sodium molybdate (Na₂MoO₄) in No. 63 by PET-OMat-S (machine-learned potential) => volume 15.6 Å³ per atom; vs measured: Na2MoO4 (Fd-3m): volume = 13.50 Å³/atom (298 K, diffraction)
LuScO₃ in No. 155 by PBE => volume 13.0 Å³ per atom
CoMnV₂ in No. 123 by vdW-DF-cx => volume 11.6 Å³ per atom
GeSi₄C₅ in No. 8 by GFN1-xTB (tight binding) => volume 11.5 Å³ per atom
Tl₃GeF₇ in No. 127, (001)-plane biaxial strain: +1.6% by PET-MAD-S 1.6 (machine-learned potential) => volume 17.4 Å³ per atom
Ge₄S₃Se₅ in No. 5, (001)-plane biaxial strain: +1% by SevenNet-l3i5 (machine-learned potential) => volume 28.4 Å³ per atom
niobium (Nb) in No. 229 by r2SCAN => volume 18.0 Å³ per atom; vs measured: volume = 17.98 Å³/atom (diffraction)
SnSc₃Ge in No. 221 by r2SCAN => volume 25.0 Å³ per atom
RuPt in P-6m2, at 4 GPa by rev-vdW-DF2 => volume 14.5 Å³ per atom
Hg₄SSeTe₂ in No. 8 by PBEsol => volume 30.8 Å³ per atom
ZnMn₃ in No. 139 by PET-OMat-S (machine-learned potential) => volume 12.4 Å³ per atom
NbAlC₂ in No. 186 by PET-OMat-S (machine-learned potential) => volume 13.3 Å³ per atom